Measurements on FeSi (cubic B20, P213) at ambient pressure find a highest zone-centre phonon of 436 cm⁻¹ (Raman scattering). Within LDA, epsilon-FeSi in P213 (at 8 GPa) (remark: without LO-TO splitting) is found to have a highest Γ-point phonon frequency of 509 cm-1.

In the lab, Fe0.5Ni0.5 (alloy, Fm-3m) at ambient pressure shows a saturation moment per atom of 1.56 μB (single crystal, 300 K, disordered, volume magnetization). Within PBE, NiFe in Pm-3m (at 5 GPa) is found to have a total magnetic moment per atom of 1.7 Bohr magnetons per atom.

Ti2MoCo in P4/mmm, tetragonal was studied in PBE, where its D(E) averaged from about 0.2 eV below to about 0.2 eV above E_F equals 0.939 states/eV per atom, its average v_F equals 2.947 10⁵ m/s, its spin polarization around the Fermi energy equals -5.03 % and its maximum atom-resolved spin moment equals 0.487 μB.

Within RPBE+D3, a 2D sheet of Sb3GaSe4Te2 (in-plane ε_xx = ε_yy = +3%) (remark: doubtful) is found to have an ionization potential of 4.7 eV.

Within PET-OMat-S (machine-learned potential), WMo3S8 in P-6m2 (remark: doubtful: it includes the strain energy of another functional's geometry) is found to have a formation energy from the elements of -0.9 eV/atom.

Within SevenNet-l3i5 (machine-learned potential), rhombohedral bismuth ferrite in R3c, rhombohedral (+1.5% biaxial strain parallel to (0001), zero out-of-plane strain) is found to have an E_strained − E_unstrained of 5.304 meV/atom and a direction-averaged in-plane stress σ_ip (positive for tension) of 4.277 GPa.

ordered CdSe0.5Te0.5 in P-4m2, tetragonal (+3% biaxial strain parallel to (001), zero out-of-plane strain) was studied in r2SCAN, where its calculated band gap equals 0.9 eV.

Na2MgVF8 in I-4, tetragonal was studied in r2SCAN, where its total magnetic moment per atom equals 0.1 Bohr magnetons per atom.

Within LAK, ZrSi4C5 in R3m is found to have a calculated band gap of 1.1 eV.

Within PBE, L12 Fe3Ni in Pm-3m is found to have a volume of 12 Å3/atom.

As measured, YZn (Pm-3m) has a volume of 22.90 Å³/atom (diffraction). B2 YZn in Pm-3m, cubic was studied in PBEsol, where its volume equals 22 Å3/atom.

ordered Sn0.5Ge0.5 in Fm-3m, cubic was studied in PBEsol, where its volume equals 24 Å3/atom.

A 2D sheet of ordered SnS0.5Se0.5 was studied in PBEsol, where its ionization potential equals 4.5 eV.

BaTi2HfO6 in P4/mmm was studied in PBEsol, where its volume equals 12 Å3/atom.

Experimentally, MgTiO3 (R-3) has a highest zone-centre phonon of 714 cm⁻¹ (powder, 293 K, Raman spectroscopy). Within MACE-MPA-0 (machine-learned potential), magnesium titanate in P4mm, tetragonal (remark: without LO-TO splitting) is found to have a highest Γ-point phonon frequency of 847 cm-1.

Within PBE, LaScAl2O6 in Imm2, orthorhombic is found to have an a of 5.347 Å, a lattice parameter b of 7.487 Å, a c lattice constant of 5.260 Å, a ρ_calc of 5.264 g/cm³ and an average nearest-neighbour interatomic distance of 1.977 Å.

Within LDA, ordered Hf0.125Ti0.875Si in Cm, monoclinic is found to have a D(E) averaged from about 0.4 eV below to about 0.4 eV above E_F of 0.382 states/eV per atom.

ZrSiCSn in Pmn21, orthorhombic was studied in LDA (remark: doubtful: it includes the strain energy of another functional's geometry), where its formation energy from the elements equals 0.0 eV/atom.

Ti2NbN3 in I4/mmm, tetragonal (biaxially strained by -1.2% in the (001) plane) was studied in PBE, where its D(E) averaged from about 0.2 eV below to about 0.2 eV above E_F equals 0.414 states/eV per atom.

Ga2Al2PAs3 in P-4m2 (-0.5% biaxial strain in the (001) plane) was studied in PET-OMAD-S (machine-learned potential), where its E_strained − E_unstrained equals 0.360 meV/atom and its direction-averaged in-plane stress σ_ip (positive for tension) equals -0.525 GPa.

ZnZrO2Se in P4/mmm, tetragonal was studied in MACE-MPA-0 (machine-learned potential), where its volume equals 19 Å3/atom.

ordered Zr0.25Hf0.5Ti0.25S2 in C222, orthorhombic (uniaxial strain ε = +3% along [001]) was studied in PBE, where its calculated band gap equals 0.2 eV.

Within HSE06, ordered Na0.5Li0.5TaO2 in P-3m1, trigonal is found to have a calculated minimum direct band gap of 2.610 eV.

TlScF4 in P4/mmm (+1% uniaxial strain along [001]) was studied in PBEsol, where its strain averaged over the two transverse directions equals -0.071 %.